{"compound": "Pb₃Hf₂S₇", "space_group": "No. 139", "method": "r²SCANh", "calculated band gap [eV]": 1.4}
{"compound": "YScN2", "space_group": "C2/m", "system": "C2/m order", "method": "HSEsol", "remark": "doubtful: the step to a band edge, which was taken from another method's bands, may not hold here", "calculated band gap [eV]": 0.9}
{"compound": "Zn8S2Se3Te3", "space_group": "Pm", "method": "PBEsol", "calculated band gap [eV]": 0.8}
{"compound": "HfTaO₄", "space_group": "No. 14", "method": "PBE", "calculated band gap [eV]": 0.0}
{"compound": "HfTiO4", "space_group": "P21", "method": "PBEsol", "calculated band gap [eV]": 2.5, "observed": "HfTiO4 (orthorhombic, Pbcn): optical gap = 3.42 eV (nanostructure, nanocrystalline sputtered film, allowed indirect transition, optical transmission)"}
{"compound": "NbMoO₄", "space_group": "No. 31", "method": "r²SCAN+rVV10", "calculated band gap [eV]": 0.0}
{"compound": "CNH₆F", "system": "2D sheet", "method": "GLLB-SC", "calculated band gap [eV]": 11.1}
{"compound": "Cd2SSe", "space_group": "P3m1", "method": "PBEsol0", "calculated band gap [eV]": 2.1}
{"compound": "Fe₂PtNi₅", "space_group": "No. 123", "method": "AM05", "calculated band gap [eV]": 0.0}
{"compound": "TiSnS₂Se₂", "space_group": "No. 8", "system": "-2.4% axial strain in the [100] direction", "method": "PBE", "calculated band gap [eV]": 0.0}
{"compound": "stage-2 LiC₁₂", "system": "uniaxial strain ∥ [1-100]: +2.4%, transverse dimensions constant", "method": "vdW-DF-C09", "calculated band gap [eV]": 0.0, "observed": "unstrained LiC12 (P6/mmm): band gap = 0 eV (a metal, no gap)"}
{"compound": "W₃HfS₈", "space_group": "No. 187", "method": "GFN1-xTB (tight binding)", "calculated band gap [eV]": 0.2}
{"compound": "CoRhAs", "space_group": "P-62m", "system": "at 4 GPa", "method": "r2SCAN", "calculated band gap [eV]": 0.0}
{"compound": "Bi₂Se₃", "system": "2D sheet", "method": "HSE06", "calculated band gap [eV]": 1.4}
{"compound": "GaSb", "space_group": "I-4m2", "method": "HSE06+D3(BJ)", "calculated band gap [eV]": 0.0, "observed": "GaSb (zincblende, F-43m): band gap = 0.75 eV (300 K)"}
{"compound": "BaCaOSe", "space_group": "No. 123", "system": "under 4.5 GPa", "method": "WC", "calculated band gap [eV]": 1.3}
{"compound": "AuInSSe", "space_group": "R3m", "method": "PBE", "calculated band gap [eV]": 0.0}
{"compound": "ordered W₀.₅Mo₀.₅S₂", "space_group": "No. 187", "method": "PBE+D3(BJ)", "calculated band gap [eV]": 0.8, "observed": "W0.5Mo0.5S2 (alloy, P63/mmc): band gap = 1.4 eV (photoluminescence at ambient conditions)"}
{"compound": "AuSbZr₂O₆", "space_group": "No. 123", "method": "PBE+U", "calculated band gap [eV]": 0.0}
{"compound": "ordered Al₀.₇₅In₀.₂₅P", "space_group": "No. 215", "system": "biaxial ε_∥ = +1%, (001) plane", "method": "PBE", "calculated band gap [eV]": 1.7}
{"compound": "WS₂", "space_group": "No. 14", "system": "uniaxial strain ∥ [001]: -3%, transverse dimensions constant", "method": "GFN1-xTB (tight binding)", "calculated band gap [eV]": 0.0, "observed": "unstrained WS2 (2H): band gap = 1.4 eV (indirect, bulk)"}
{"compound": "8H-ZnS", "space_group": "No. 186", "system": "-0.75% axial strain in the [0001] direction", "method": "PBE+U", "calculated band gap [eV]": 2.4, "observed": "unstrained ZnS (8H, P63mc): band gap = 3.83 eV"}
{"compound": "hexagonal WSi₂", "space_group": "No. 180", "method": "PBE", "calculated band gap [eV]": 0.0, "observed": "WSi2 (hexagonal, P6222): band gap = 0.4 eV (film, from temperature dependence of resistivity, resistivity versus temperature)"}
{"compound": "GeSi4", "space_group": "R3m", "system": "+2% uniaxial strain along [0001], other dimensions held", "method": "PBE", "calculated band gap [eV]": 0.5, "observed": "Si0.8Ge0.2 (alloy, amorphous): optical gap = 1.62 eV (film, hydrogenated (a-Si1-xGex:H), glow discharge)"}
{"compound": "ordered Si₀.₅Ge₀.₅", "space_group": "No. 156", "method": "PBE", "calculated band gap [eV]": 0.5, "observed": "Si0.5Ge0.5 (alloy, amorphous): optical gap = 1.45 eV (film, hydrogenated a-Si,Ge:H, about 50 at.% Ge, glow discharge, Tauc plot)"}
{"compound": "Sc4In3N7", "space_group": "C2/m", "system": "-2% uniaxial strain along [010]", "method": "HSE06", "calculated band gap [eV]": 2.6}
{"compound": "Mo", "space_group": "Im-3m", "system": "at 6 GPa", "method": "LAK", "calculated band gap [eV]": 0.0, "observed": "Mo (Im-3m) at ambient pressure: band gap = 0 eV (a metal, no gap)"}
{"compound": "Sr₂TiZrO₆", "space_group": "No. 123", "method": "HSE06", "calculated band gap [eV]": 3.3}
{"compound": "Ga₄TeSeS₂", "space_group": "No. 156", "system": "biaxial ε_∥ = -1%, (0001) plane", "method": "PBE0", "calculated band gap [eV]": 1.7}
{"compound": "high quartz (SiO₂)", "system": "biaxial ε_∥ = -2.4%, (0001) plane", "method": "HSE06+D3(BJ)", "calculated band gap [eV]": 7.5, "observed": "unstrained SiO2 (phase not stated): band gap = 9.0 eV (300 K)"}
{"compound": "CsVBr₃", "space_group": "No. 194", "system": "moments aligned ferromagnetically", "method": "PW91", "calculated band gap [eV]": 0.0}
{"compound": "PtAu", "space_group": "No. 187", "system": "-0.5% axial strain in the [0001] direction", "method": "WC", "calculated band gap [eV]": 0.0, "observed": "unstrained Au0.5Pt0.5 (alloy): band gap = 0 eV (metallic, no gap)"}